Calculated properties

We ran PBEsol on Hf2MnIn in P4/mmm, tetragonal and found that its bulk modulus K is 123 GPa.
We ran MACE-MPA-0 (machine-learned potential) on cobalt(III) selenide in P21/m, monoclinic and found that its bulk modulus K is 68 GPa.
We ran MACE-MPA-0 (machine-learned potential) on Ca2RuCoSn4 in Amm2 and found that its bulk modulus K is 66 GPa.
Measurements on Ag (Fm-3m) find a bulk modulus of 101.2 GPa (single crystal, from literature single-crystal elastic constants). When 3C-silver is calculated with PBEsol, the bulk modulus K is 119 GPa.
When Y4Ni4Ga in C2/m, monoclinic is calculated with SevenNet-0 (machine-learned potential), the bulk modulus K is 84 GPa.
When Ba3AsClBr2 in P4/mmm is calculated with r2SCAN, the bulk modulus K is 28 GPa.
We ran PBEsol on RuGe in P6/mmm, hexagonal and found that its bulk modulus K is 187 GPa.
Measurements on VSi2 (P6222) find a bulk modulus of 167.2 GPa (single crystal, Hill average of measured single-crystal elastic constants). We ran MACE-MPA-0 (machine-learned potential) on vanadium disilicide in I4/mmm, tetragonal and found that its bulk modulus K is 193 GPa.
We ran PET-OMat-S (machine-learned potential) on Hf3Pd4Si4 in Immm, orthorhombic and found that its bulk modulus K is 166 GPa.
When Cd2PtO4 in Cmmm, orthorhombic is calculated with r2SCAN, the bulk modulus K is 120 GPa.
When CaYPTe in R3m, rhombohedral is calculated with r2SCAN, the bulk modulus K is 59 GPa.
When LuVN2 in P63/mmc, hexagonal is calculated with PET-OMAD-S (machine-learned potential), the bulk modulus K is 245 GPa.
When AlPGeS in P3m1 (on the lattice of AlPSiS) is calculated with HSE06+D3, the bulk modulus K is 37 GPa.
When La2AgHg in Fm-3m is calculated with PET-OMAD-S (machine-learned potential), the bulk modulus K is 55 GPa.
When In8AlGaP6As4 in C2, monoclinic is calculated with PET-OMAD-S (machine-learned potential), the bulk modulus K is 62 GPa.
We ran r2SCAN on Ag4Sn in R-3m, rhombohedral and found that its bulk modulus K is 84 GPa.
We ran HSE06 on LaIr2Zn2 in I4/mmm and found that its bulk modulus K is 117 GPa.
When La4Ni6Au2SiGe7 in I-42m, tetragonal is calculated with PBEsol, the bulk modulus K is 125 GPa.
We ran r2SCAN+D3(BJ) on Ga7AlSe8 in P3m1 and found that its bulk modulus K is 31 GPa.
We ran rVV10 on C7H8N4Se in P21, monoclinic and found that its bulk modulus K is 13 GPa.
When TiFe2Ga5 in I4/mmm, tetragonal is calculated with PET-OMat-S (machine-learned potential), the bulk modulus K is 105 GPa.
When Na2HfTaO6 in P4/mmm, tetragonal is calculated with PBEsol, the bulk modulus K is 175 GPa.
We ran GFN1-xTB (tight binding) on ZnPb3Se2Te2 in Cmmm, orthorhombic and found that its bulk modulus K is 77 GPa.
When VIr4Co3 in I4/mmm is calculated with PBEsol, the bulk modulus K is 284 GPa.